First-principles data

According to HSE06, MnPt₄Cu₃ (Pmmm) has a V/N of 14.0 Å3/atom.
According to PET-MAD-S 1.6 (machine-learned potential), BeCd5Te6 (P3m1) has a V/N of 33.1 Å3/atom.
At the HSE06 level, Ba4Zr4O11 (Amm2) (remark: doubtful) shows a V/N of 15.5 Å3/atom.
At the HSE06 level, Cu₂Ag₃Sn (Cmmm) shows a V/N of 16.7 Å3/atom.
At the r²SCAN level, Ta₈Ru₃In (P4/mmm) shows a V/N of 17.2 Å3/atom.
According to PET-OMat-S (machine-learned potential), NdNiAl₂ (Cmcm) (-2% uniaxial strain along [001]) has a V/N of 19.0 Å3/atom.
According to TPSS, TlSb₂ (P6/mmm) has a V/N of 28.7 Å3/atom.
According to PET-OMat-S (machine-learned potential), KV₂S₂O (P4/mmm) has a V/N of 19.2 Å3/atom.
According to SevenNet-l3i5+D3(BJ) (machine-learned potential), Sn2SSe3 (C2/m) (C2/m order with 46% unlike pairs) has a V/N of 30.8 Å3/atom.
At the PBEsol level, Ti₅Ir₆Al (Immm) shows a V/N of 14.4 Å3/atom.
At the PBEsol level, Ni₂InBi₃ (Amm2) shows a V/N of 22.4 Å3/atom.
As measured, AlNi (Pm-3m) has a volume of 11.96 Å³/atom (diffraction). According to MACE-MPA-0 (machine-learned potential), AlNi (C2/m) has a V/N of 13.0 Å3/atom.